When Ba2LuSbO6 (Fm-3m) (start: r²SCAN) is calculated with G0W0 from r²SCAN, the lowest direct r2SCAN+G0W0 bandgap is 6.01 eV and the minimum direct gap minus fundamental gap from G0W0 on top of r2SCAN is 0.00 eV.
When RbTe9 (C2) (no spin) is calculated with r²SCAN+rVV10, the density ρ is 5.24 g/cc, the atomization energy per atom is 2.44 eV/atom and the density of states at the Fermi energy is 0.23 per eV per atom.
When K₂Mg(SeO₃)₂ (R3̄m, rhombohedral) is calculated with HSE06 hybrid DFT (remark: without LO-TO splitting), the highest optical phonon frequency at Γ is 852 cm-1.
When KZn₄P₃ (R3̄m, rhombohedral) is calculated with r2SCAN meta-GGA, the V/N is 19.9 Å^3/atom. Measurements on it find a volume of 20.19 Å³/atom (200 K, diffraction).
We ran HSE06 hybrid DFT on SnCl₂ (P3̄m1, trigonal) and found that its calculated minimum direct band gap is 3.37 eV. Experimentally, SnCl2 (Pnma) has a band gap of 3.9 eV.
We ran r²SCAN, harmonic on AgHg₃SbO₆ (R3̄c, rhombohedral) and found that its r2SCAN ratio of the top to the bottom of the first phonon gap (1 if gapless) is 1.2, its highest lattice vibrational frequency from the r2SCAN meta-GGA is 677 cm-1, its lowest optical phonon frequency ω_opt(Γ) in r2SCAN (< 0 if imaginary) is 27 cm-1, its centroid of the Sb-projected phonon DOS calculated with r2SCAN is 227 cm-1, its 1D u_rms(Sb) at 298 K (r2SCAN) is 0.083 Å and its 1D u_rms(Sb) at 0 K (r2SCAN) is 0.032 Å.
When MgF₂ (I4₁/amd, tetragonal) is calculated with r²SCAN, of the electrons alone, at long wavelengths, the refractive index is 1.364 and the optical anisotropy Δn is 0.009. In experiments on MgF2 (P42/mnm), the refractive index is 1.38 (at 500 nm) and the size of the birefringence is 0.012 (single crystal, at 589.3 nm).
When Y2B3C2 (Cmmm) is calculated with anisotropic Eliashberg theory in r²SCAN, the r2SCAN superconducting critical temperature from the anisotropic Eliashberg equations is 3.8 K.
When Cu2ZrCl6 (P-3) is calculated with r²SCAN+rVV10, the net magnetization is 0.00 Bohr magnetons per atom.
We ran HSE06 hybrid DFT on NbMoO₅Cl (Cm, monoclinic) and found that its calculated minimum direct band gap is 3.43 eV.
We ran a relaxation time of 10 fs in PBEsol on K₂AgBi (Cmcm, orthorhombic) (temperature: 600, doping: 19) and found that its maximum n-type power factor at 600 K (τ = 10 fs) is 7.8 μW/(cm K²) and its peak thermoelectric power factor (PF) for holes at 600 K with a constant relaxation time of 10 fs is 58.1 μW/(cm K²).
We ran r2SCAN meta-GGA on Na₂As₂SeS₃ (P1, triclinic) and found that its V/N is 24.4 Å^3/atom.
We ran r2SCAN meta-GGA on MoCoB₄ (Pmma, orthorhombic) and found that its V/N is 8.6 Å^3/atom.
We ran r2SCAN meta-GGA on LiInSb (F4̄3m, cubic) and found that its flat-surface solar absorptance is 55 %, its Q_LSP (−ε′/ε″) at 300 nm is 0.37, its reflectance at 300 nm is 55 % and its daylight transmittance at a film thickness of 10 nm is 24 %.
We ran r2SCAN meta-GGA on Ti₅Re₂Zn (P4/mmm, tetragonal) and found that its largest atomic magnetic moment is 0.98 Bohr magnetons, its magnetisation μ0M is 0.00 T, its absolute spin polarisation at the Fermi level is 0.0 % and its energy by which FM order is favored over the best competing order is -22 meV per magnetic atom.
When SrAg₂In (Pmma, orthorhombic) is calculated with DFT (PBEsol), the ω_log is 8.2 meV, the defect-free London length λL is 47 nm, the intrinsic coherence length ξ0 is 5761 nm and the λ⟨ω²⟩ is 39 meV².